Ag2KSbS4 (space group No. 121) by HSE06 -> unit-cell parameter a 6.811 Å, unit-cell parameter c 9.025 Å; vs measured: a = 6.886, c = 8.438 Å (crystal structure determination)
ZnMn2As2 (space group No. 164) by rVV10 -> unit-cell parameter a 3.896 Å, unit-cell parameter c 6.951 Å; vs measured: a = 4.099, c = 6.572 Å (diffraction)
perovskite KMgF3 (space group Pm-3m) by PBE0 -> unit-cell parameter a 4.004 Å; vs measured: a = 3.973 Å (perovskite, cubic or pseudocubic perovskite cell)
vacancy-ordered double perovskite SnRb2Br6 (space group No. 225) by r2SCAN -> unit-cell parameter a 10.761 Å; vs measured: a = 10.6 Å (J1_1 (K2PtCl6 type), diffraction)
CaV2O6 (space group C2/m) by r2SCAN+rVV10 -> unit-cell parameter a 9.726 Å, unit cell dimension b 3.629 Å, unit-cell parameter c 7.103 Å, ∠(a, c) 105.16 °; vs measured: a = 10.063, b = 3.674, c = 7.04 Å (powder, synchrotron X-ray diffraction, on the paper's own axes)
EuF3 (space group Pnma) by PBE+D3 -> unit-cell parameter a 6.660 Å, unit cell dimension b 7.066 Å, unit-cell parameter c 4.410 Å; vs measured: a = 6.616, b = 7.013, c = 4.392 Å (diffraction, on the paper's own axes)
L12 Pt3Lu by r2SCAN -> unit-cell parameter a 4.056 Å; vs measured: a = 4.027 Å (X-ray powder diffraction)
Al20Ti2La (space group No. 227) by optB86b-vdW -> unit-cell parameter a 14.715 Å; vs measured: a = 14.771 Å (298 K, diffraction)
marcasite-type RuAs2 (space group No. 58) by r2SCAN+D3 -> unit-cell parameter a 5.415 Å, unit cell dimension b 6.175 Å, unit-cell parameter c 2.981 Å; vs measured: a = 5.428, b = 6.183, c = 2.969 Å (diffraction, on the paper's own axes)
C15 Rh2La (space group No. 227) by BLYP -> unit-cell parameter a 7.852 Å; vs measured: a = 7.646 Å (C15, X-ray diffraction)
Na2O2 (space group No. 189) by PBEsol -> unit-cell parameter a 6.205 Å, unit-cell parameter c 4.443 Å; vs measured: a = 6.22, c = 4.47 Å
AuHf (space group No. 129) by LAK -> unit-cell parameter a 3.530 Å, unit-cell parameter c 6.459 Å; vs measured: a = 3.46 Å (TiCu type (B11))
Eu3S4 (space group No. 220) by AM05 -> unit-cell parameter a 8.417 Å; vs measured: a = 8.314 Å (diffraction)
perovskite SrGeO3 by PBE0 -> unit-cell parameter a 3.796 Å
In2Li2GeSe6 (space group No. 9) by r2SCAN+D4 -> unit-cell parameter a 12.796 Å, unit cell dimension b 7.469 Å, unit-cell parameter c 12.721 Å, ∠(a, c) 109.99 °; vs measured: a = 12.723, b = 7.453, c = 12.67 Å (single crystal, 296 K, single-crystal diffraction, on the paper's own axes)
Mo5Ge3 (space group No. 193) by PBE+D3 -> unit-cell parameter a 7.380 Å, unit-cell parameter c 5.087 Å
ICl (space group No. 14) by SCAN -> unit-cell parameter a 12.310 Å, unit cell dimension b 4.354 Å, unit-cell parameter c 11.748 Å, ∠(a, c) 114.77 °
pyrite-type NiSe2 (space group No. 205) by RPBE -> unit-cell parameter a 6.026 Å; vs measured: a = 5.96 Å (powder)
ZnSb2O6 (space group No. 136) by vdW-DF3-opt2 -> unit-cell parameter a 4.711 Å, unit-cell parameter c 9.397 Å; vs measured: a = 4.66, c = 9.24 Å (tetragonal)
Tb2Ba3P4S16 (space group No. 60) by r2SCAN+D3 -> unit-cell parameter a 19.108 Å, unit cell dimension b 10.254 Å, unit-cell parameter c 12.616 Å; vs measured: a = 19.113, b = 10.261, c = 12.616 Å (293 K, diffraction, on the paper's own axes)
B1 YS by r2SCAN0 -> unit-cell parameter a 5.508 Å; vs measured: a = 5.5 Å (NaCl structure)
LuNiC2 (space group Amm2) by r2SCAN+D3 -> unit-cell parameter a 3.437 Å, unit cell dimension b 4.445 Å, unit-cell parameter c 5.904 Å; vs measured: a = 3.451, b = 4.479, c = 5.986 Å (single crystal, 298 K, single-crystal XRD, on the paper's own axes)
zinc blende GaAs by vdW-DF3-opt2 -> unit-cell parameter a 5.704 Å; vs measured: a = 5.653 Å (zincblende, 300 K)
Ba3ThSe7 (space group Imm2) by SCAN -> unit-cell parameter a 5.841 Å, unit cell dimension b 12.555 Å, unit-cell parameter c 9.581 Å
SnSr2Se5 (space group No. 18) by HSE06+D3 -> unit-cell parameter a 11.952 Å, unit cell dimension b 16.268 Å, unit-cell parameter c 8.449 Å; vs measured: a = 12.028, b = 16.541, c = 8.611 Å (293 K, diffraction, on the paper's own axes)
xenotime YPO4 (space group I41/amd) by BEEF-vdW -> unit-cell parameter a 6.985 Å, unit-cell parameter c 6.071 Å; vs measured: a = 6.88, c = 6.019 Å (xenotime (zircon-type) tetragonal, 300 K, powder XRD)
B20 MnSi (space group No. 198) by MS2 -> unit-cell parameter a 4.493 Å; vs measured: a = 4.56 Å (cubic)
HgCl2 (space group No. 62) by HSE06 -> unit-cell parameter a 13.311 Å, unit cell dimension b 6.393 Å, unit-cell parameter c 4.505 Å; vs measured: a = 12.776, b = 5.986, c = 4.333 Å (on the paper's own axes)
HfRh (space group Pm-3m) by PBEsol -> unit-cell parameter a 3.232 Å; vs measured: a = 3.227 Å (CsCl type, X-ray diffraction)
PtGd (space group No. 62) by r2SCAN+D4 -> unit-cell parameter a 7.139 Å, unit cell dimension b 4.483 Å, unit-cell parameter c 5.595 Å; vs measured: a = 7.088, b = 4.499, c = 5.591 Å (polycrystal, diffraction, on the paper's own axes)
monoclinic NdPO4 by HSE06+D3 -> unit-cell parameter a 6.365 Å, unit cell dimension b 6.927 Å, unit-cell parameter c 8.085 Å, ∠(a, c) 126.25 °; vs measured: b = 6.95 Å (diffraction, on the paper's own axes)
Pt3Ta (space group No. 11) by HSE06 -> unit-cell parameter a 4.886 Å, unit cell dimension b 5.547 Å, unit-cell parameter c 9.298 Å, ∠(a, c) 100.71 °